Simulation summary

Q: What does GGA-PBEsol give for RaSrSTe (R3m)?
A: The calculated smallest direct gap is 2.000 eV.

Q: What does PBEsol+SOC give for CsCuC2 (P42/mmc)?
A: The calculated smallest direct gap is 1.670 eV.

Q: What does mBEEF give for HgGa2Se2 (R-3m)?
A: The calculated smallest direct gap is 1.750 eV.

Q: What does DD-r2SCANH give for SrPbHf2O6 (Imm2)?
A: The calculated smallest direct gap is 5.514 eV.

Task: estimate the GGA-PBEsol result for BeCd2Te3 (Cc).
Answer: calculated smallest direct gap 1.370 eV

Task: estimate the HSE06 result for Ga2SiTe (I-42d).
Answer: calculated smallest direct gap 1.600 eV

Q: What does HSE06 give for Rb2AuH5 (I4mm)?
A: The calculated smallest direct gap is 2.585 eV.

Task: estimate the HSE06 result for Au2CdGeSeSTe2 (Cm).
Answer: calculated smallest direct gap 0.697 eV

Q: What does r²SCAN give for SrMgCu2As2 (P-3m1) (remark: doubtful: the gap is so narrow that the bands may be crossed or inverted)?
A: The calculated smallest direct gap is 0.437 eV.

Q: What does GW (G0W0@HSE06) give for half-Heusler TiPtGe (F-43m) (+0.75% uniaxial strain along [110])?
A: The calculated smallest direct gap is 2.355 eV.

Task: estimate the HSE06 result for K4PtP2S8 (P-1).
Answer: calculated smallest direct gap 3.288 eV

Q: What does r²SCAN give for InVO4-V (biaxially strained by -0.75% in the (100) plane)?
A: The calculated smallest direct gap is 2.024 eV.

Experiment gives Hf3N4 (I-43d) a band gap of 2.05 eV (soft X-ray absorption and emission spectroscopy).
Q: What does mBJ give for cubic Hf3N4 (I-43d)?
A: The calculated smallest direct gap is 1.922 eV.

Task: estimate the DD-RSH-CAM result for KN3 (R-3m) ([1-100]–[11-20] shear strain: +4.5%).
Answer: calculated smallest direct gap 8.313 eV

Q: What does HSE03 give for Zn5S4Se (R3m)?
A: The calculated smallest direct gap is 2.451 eV and the harmonic average of the effective mass of holes over crystal directions is 0.432 m_e.

Task: estimate the LDA result for HgGaI (P3m1).
Answer: calculated smallest direct gap 1.504 eV

Task: estimate the rVV10 result for Y2In2Se5S (Cm) (-4.5% uniaxial strain along [001]).
Answer: calculated smallest direct gap 0.280 eV

Q: What does vdW-DF-cx give for K3P (P63/mmc) (biaxially strained by +3.6% in the (0001) plane)?
A: The calculated smallest direct gap is 0.248 eV.

Q: What does rSCAN give for SrCaO4 (C2)?
A: The calculated smallest direct gap is 3.899 eV.

Experiment gives CsCdCl3 (P63/mmc) an optical gap of 4.75 eV (optical absorption).
Q: What does r²SCAN give for cubic perovskite CsCdCl3?
A: The calculated smallest direct gap is 3.009 eV.

Q: What does r²SCAN give for Ba2AuN (R-3m)?
A: The calculated smallest direct gap is 0.779 eV.

Q: What does r²SCAN give for Pb3SnS4 (C2/m)?
A: The calculated smallest direct gap is 0.344 eV.

Task: estimate the HSE06 result for ScAlCO (R-3m).
Answer: calculated smallest direct gap 2.448 eV

When CuCNS (rhombohedral beta-CuCNS, R3m) is measured, the smallest direct gap is 3.84 eV (film, UV-vis absorption).
Task: estimate the GGA-PBEsol result for CuCNS (P63mc).
Answer: calculated smallest direct gap 2.263 eV

Task: estimate the WC result for LaVO4 (Pban).
Answer: calculated smallest direct gap 2.500 eV

Q: What does B1WC give for arsenopyrite-type RuAsS?
A: The calculated smallest direct gap is 2.119 eV.

Measurements on CuGaSe2 (I-42d) find a band gap of 1.73 eV (chalcopyrite, low temperature).
Task: estimate the HSE06 result for chalcopyrite CuGaSe2.
Answer: calculated smallest direct gap 1.365 eV

Q: What does DD-RSH-CAM give for Cs2O8IBr (I-4m2) (+1.5% biaxial strain in the (001) plane)?
A: The calculated smallest direct gap is 8.213 eV.

Q: What does HISS+SOC give for SrW2O6 (C2/m) (-0.5% biaxial strain in the (001) plane)?
A: The calculated smallest direct gap is 3.119 eV, the ΔE vs. the undeformed cell is 0.782 meV per atom and the half-trace of the in-plane stress tensor (compression negative) is -1.737 GPa.

Experimentally, WSe2 (P63/mmc) has a smallest direct gap of 1.69 eV (as the energy of the A exciton, extrapolated to 0 K, by reflectance contrast spectroscopy, on a flake 20 nm thick).
Task: estimate the HSE06+D3(BJ) result for 2H-WSe2 ([11-20]–[0001] shear strain: +3%).
Answer: calculated smallest direct gap 1.944 eV

Task: estimate the LDA result for Ba2HFCl2 (P-4m2).
Answer: calculated smallest direct gap 3.668 eV

Q: What does HISS give for LiLa2CuO2S2 (P-4m2) (+1.6% biaxial strain in the (100) plane)?
A: The calculated smallest direct gap is 3.699 eV.